Simulation summary

Task: estimate the r2SCAN, against HSE06's band edges result for Bi on S's site in CdZnS2 in P-4m2.
Answer: donor level below the CBM 1.65 eV, acceptor charge transition level referenced to the VBM 1.76 eV and deepest defect level measured from the nearest band edge 0.89 eV

Task: estimate the hybrid DFT (HSE06) result for orthorhombic CsSmSiS₄ in P2₁2₁2₁, no. 19.
Answer: formation enthalpy -1.62 eV/atom

Task: estimate the DFT (r2SCAN) result for orthorhombic Ga₈SiO₁₄ in Pmc2₁, no. 26.
Answer: calculated band gap 2.91 eV

Task: estimate the learned potential, on a structure that it relaxed and DFT didn't result for the (001) tetragonal ZrSiSe surface in P4/nmm, no. 129.
Answer: machine-learning force field (MLFF) adsorption energy ΔE_ads of H at a geometry relaxed only with the MLFF 0.83 eV

Q: What does DFT (r2SCAN) give for ScAl in Cmcm (remark: the magnetic order is undecided)?
A: The maximum local moment m_max is 0.23 μ_B, the volume magnetization μ0M is 0.13 T, the unsigned degree of spin polarisation at EF is 23 % and the energy of the lowest non-ferromagnetic order relative to the ferromagnetic state is 1 meV per magnetic atom.

Q: What does derived from a search for surface states (r2SCAN) give for Zn3BeS4 in I-42m (remark: may differ on a face or cut of like energy)?
A: The semilocal Eg(surface)/Eg(bulk) is 98 %.

Task: estimate the r2SCAN+U result for rhombohedral Mo₂O₃ in R3̄c, no. 167.
Answer: maximum local moment m_max 1.70 μ_B, volume magnetization μ0M 0.00 T and energy of the lowest non-ferromagnetic order relative to the ferromagnetic state -203 meV per magnetic atom

Q: What does DFT (r2SCAN) give for the (021) orthorhombic Zr₅Ge₄ surface in Pnma, no. 62?
A: The surface energy σ is 1.79 J/m2.

Task: estimate the DFT (r2SCAN) result for CaGeO3 in Cmcm.
Answer: cell volume per atom 10.4 A^3/atom
As measured, CaGeO3 (Pnma) has a volume of 10.32 Å³/atom (diffraction).

Q: What does r2SCAN+rVV10 give for orthorhombic RhInSb in Aem2, no. 39?
A: The cell volume per atom is 20.3 A^3/atom.

Task: estimate the vdW-DF-cx result for Pd3Te4 in R-3m.
Answer: magnetic moment per atom 0.00 μ_B/atom

Q: What does DFT-PBEsol give for monoclinic HfZr₂C₂ in C2/m, no. 12?
A: The surface energy weighted by Wulff facet area fractions is 2.14 J/m2, the relative area of the most exposed facet family in the Wulff construction is 51.5 %, the flatness of the minimum-surface-energy crystal shape is 1.03, the Wulff shape elongation is 1.05, the ECS sphericity is 0.87 and the formation energy at a particle size of 5 nm is -0.563 eV/atom.

Task: estimate the evGW0 result for RbPt2S3 in R-3m.
Answer: calculated band gap 2.40 eV

Q: What does DFT (r2SCAN) give for CuMnO3 in P-1?
A: The bulk modulus is 179 GPa.

Q: What does r2SCAN+rVV10 give for cubic MgF₂ in Pa3̄, no. 205?
A: The cell volume per atom is 9.9 A^3/atom.
In experiments on MgF2 (P42/mnm), the volume is 10.87 Å³/atom (diffraction).

Task: estimate the DFT (r2SCAN) result for Ag5SbS4 in Cmc21.
Answer: calculated smallest valence-to-conduction band separation at the same k-point 1.01 eV
Experimentally, it has a band gap of 1.62 eV (stephanite, powder, diffuse reflectance spectroscopy).